DFT results

- α-Zr2N2S, pressure: 2 GPa: WC volume per atom 14.1 Å3/atom; vs measured: Zr2N2S (P-3m1) at ambient pressure: volume 14.43 Å³/atom (diffraction)
- B2 YRh (#221): LDA (VWN) (remark: doubtful) intraband plasma frequency ωp (isotropic average) 4.216 eV
- ScInN2 (P4/mmm), -2% biaxial strain in the (001) plane: DFT-r2SCAN energy difference ΔE with respect to the unstrained lattice 12.46 meV atom⁻¹, average in-plane normal stress (+ tensile, − compressive) -8.382 GPa
- Pd (Fm-3m), +2.25% biaxial strain in the (001) plane, other dimensions held: WC density of states within about 0.2 eV of the Fermi energy 2.255 states/eV per atom, average Fermi velocity 2.803 10⁵ m/s, intraband plasma frequency ωp (isotropic average) 7.045 eV, Drude ħω_p (ab-plane component) 7.041 eV, intraband plasma energy for polarisation parallel to the c axis 7.053 eV, ρ × λ (directional average) 4.241 10⁻¹⁶ Ω m²; vs measured: unstrained Pd (Fm-3m): plasma energy 5.67 eV (from infrared Drude fit, optical), plasma energy 6.5 eV (crystalline, Drude range up to 0.16 eV, damping 0.16 eV, optical), plasma energy 5.46 eV (Drude fit by eye to infrared optical constants)
- hexagonal Na3Sb (P63/mmc), -2% biaxial strain in the (0001) plane: DFT-r2SCAN hole eff. mass (directional harmonic avg.) 0.367 m_e, energy difference ΔE with respect to the unstrained lattice 4.683 meV atom⁻¹, average in-plane normal stress (+ tensile, − compressive) -1.354 GPa
- Nb2AlC MAX phase: DFT-r2SCAN volume per atom 14.5 Å3/atom
- antifluorite Na2S (Fm-3m), +3% biaxial strain in the (110) plane: PBE0@PBE calculated energy band gap 3.96 eV
- CaCN2 (#166): DFT-PBEsol bulk modulus B0 75 GPa
- AgLa (Pm-3m): DFT-r2SCAN ρ × λ (directional average) 12.24 10⁻¹⁶ Ω m²
- β-Mg2Si, (001) biaxial strain, ε = -0.75%: SevenNet-l3i5 (machine-learned potential) (remark: without LO-TO splitting) highest Γ-point phonon frequency 203 cm-1; vs measured: unstrained Mg2Si (Fm-3m): highest zone-centre phonon 266.9 cm⁻¹ (300 K, infrared-active TO mode)
- NaCl-type ScSe: r2SCAN+rVV10 density of states within about 0.2 eV of the Fermi energy 0.596 states/eV per atom, average Fermi velocity 6.721 10⁵ m/s
- intermetallic CsAu (#221), (110) biaxial strain, ε = +0.8%: SevenNet-0+D3(BJ) (machine-learned potential) volume per atom 39.0 Å3/atom; vs measured: unstrained CsAu (Pm-3m): volume 38.71 Å³/atom (diffraction)
- AgSn (P-3m1): DFT (LDA) density of states within about 0.2 eV of the Fermi energy 0.419 states/eV per atom
- rock-salt SrO (#225): DFT (LDA) bulk modulus B0 105 GPa; vs measured: bulk modulus 91.3 GPa (powder)
- Nb4Fe4SbAs3 (#215): revTPSS enthalpy of formation -0.42 eV atom⁻¹
- tetragonal GeS2 (I-42d): PET-MAD-S 1.6 (machine-learned potential) κl,avg (300 K) 8.113 W m⁻¹ K⁻¹, phonon thermal conductivity perpendicular to the c-axis at room temperature 7.305 W m⁻¹ K⁻¹, lattice thermal conductivity parallel to c (300 K) 9.729 W m⁻¹ K⁻¹, κl,avg (300 K, no isotope scattering) 8.375 W m⁻¹ K⁻¹